r²SCAN run on GaO5SrTa (C2/c), +1.5% axial strain along [010] at fixed cross-section finished: effective mass of electrons = 0.69 m_0
HISS run on AsNbTi (P4/nmm) finished: density of states N(E) averaged over approximately EF ± 0.2 eV = 0.348 states/eV per atom
HSE06 run on MgO4Sn3 (I4mm) finished: computed direct gap Eg,dir = 2.298 eV
N12 run on rocksalt BeO finished: Voigt-Reuss-Hill Poisson ratio ν_VRH = 0.202 [measured: BeO (hexagonal, P63mc): Poisson's ratio = 0.26 (ceramic, 99.5% pure)]
PBEsol run on Y6As2Sb3Bi (C2/m) finished: heat of formation = -1.3 eV atom⁻¹
Stillinger-Weber (force field) run on Cd3Hg2S4Te (R3m), ε_biax = +2.25% in the (10-10) plane finished: energy difference ΔE with respect to the unstrained lattice = 8.564 meV atom⁻¹, mean in-plane stress (negative in compression) = 2.262 GPa
HSE06+D3(BJ) run on C16H10ZnN4S4 (C2), ε_biax = +2% in the (010) plane finished: computed band gap = 3.6 eV
PET-OMat-S (machine-learned potential) run on MnSi2 (P4/mmm) finished: heat of formation = -0.1 eV atom⁻¹
PBE0 run on HNaSe (P2_1/m) finished: bulk modulus = 18 GPa
r2SCAN+rVV10 run on Al5NiTi4 (P4/mmm) finished: computed band gap = 0.0 eV
WC run on Ag2CuNi3Sn2 (Pm) finished: density of states N(E) averaged over approximately EF ± 0.2 eV = 0.544 states/eV per atom
PBEsol run on CsRbCu2F6 (I422), at 4 GPa finished: cell parameter a = 5.857 Å, c-axis lattice parameter = 7.935 Å, volumetric mass density = 5.606 g/cc, mean distance to the closest neighbouring atom = 2.107 Å
LDA run on C10H6Cl6N2O2 (P-1) (remark: doubtful: it includes the strain energy of another functional's geometry) finished: heat of formation = -0.3 eV atom⁻¹
SevenNet-0 (machine-learned potential) run on Ge4NiOsY2 (Amm2) (remark: doubtful: it relaxed to a cell whose proportions differ from the given one's by over 8%; without LO-TO splitting) finished: highest-frequency Γ mode without LO–TO splitting = 288 1/cm
PBEsol run on IrMo4Ni2Rh (P4/mmm) finished: lowest q = 0 optical phonon frequency ν_opt (minus sign if imaginary) = 120.5 1/cm
HSE06 run on AlB5N4P2 (R3) finished: atomic volume = 9 Å³ per atom
r2SCAN+rVV10 run on PtAgBr6 (C2/m) finished: density of states N(E) averaged over approximately EF ± 0.2 eV = 0.396 states/eV per atom
WC run on AsFeP (P2/m) finished: computed direct gap Eg,dir = 0.532 eV
PBEsol run on Be2Cd4HgMgTe8 (Imm2), +1.2% shear, axes [001] and [010] finished: effective mass of electrons = 0.09 m_0
OFR2 run on FeGaIn (Pmmm), in the ferromagnetic phase finished: net magnetization = 0.4 μB per atom
HSE06 run on IrNi5 (P-62m), at p = 4 GPa finished: computed band gap = 0.0 eV
PET-OMat-S (machine-learned potential) run on BiCuInNi3 (P3m1) finished: lowest q = 0 optical phonon frequency ν_opt (minus sign if imaginary) = 44.48 1/cm
r2SCAN+D3(BJ) run on S11SeTa4 (Pm), ε_biax = +1% in the (010) plane finished: cell parameter a = 9.563 Å, b-axis length = 3.386 Å, c-axis lattice parameter = 9.920 Å, volumetric mass density = 6.245 g/cc, mean distance to the closest neighbouring atom = 2.475 Å, minimum distance from Se to its nearest neighbors = 2.476 Å
PBEsol run on AgAl2Cu2Ir3 (Pmmm) finished: computed band gap = 0.0 eV
PBEsol run on Pb3NiN2O (P4/mmm) finished: density of states N(E) averaged over approximately EF ± 0.2 eV = 0.560 states/eV per atom, degree of spin polarisation around EF = -17.81 %, largest atomic spin magnetic moment = 0.287 μ_B
SevenNet-l3i5 (machine-learned potential) run on Cd3HgTe4 (R3m) finished: heat of formation = -0.4 eV atom⁻¹
SCAN run on Nb2Pt3 (I4/mmm) (remark: doubtful: it includes the strain energy of another functional's geometry) finished: heat of formation = -0.8 eV atom⁻¹
TM run on MoO3 (P6/mmm) finished: atomic volume = 11 Å³ per atom [measured: MoO3 (Pnma): volume = 12.69 Å³/atom (diffraction)]
PBEsol run on Ge2Mg (I4/mmm) finished: heat of formation = 0.0 eV atom⁻¹
rVV10 run on Pt5Se6Te4 (P-3m1) finished: bulk modulus = 57 GPa
MACE-MPA-0 (machine-learned potential) run on As3BIn3N (R3m) (remark: without LO-TO splitting) finished: highest-frequency Γ mode without LO–TO splitting = 600 1/cm
r²SCAN run on CoSiTi (Pnma), ε_biax = -2.4% in the (001) plane finished: longest Co–neighbour distance in the first coordination sphere = 2.340 Å, strain perpendicular to the (001) plane = 2.037 %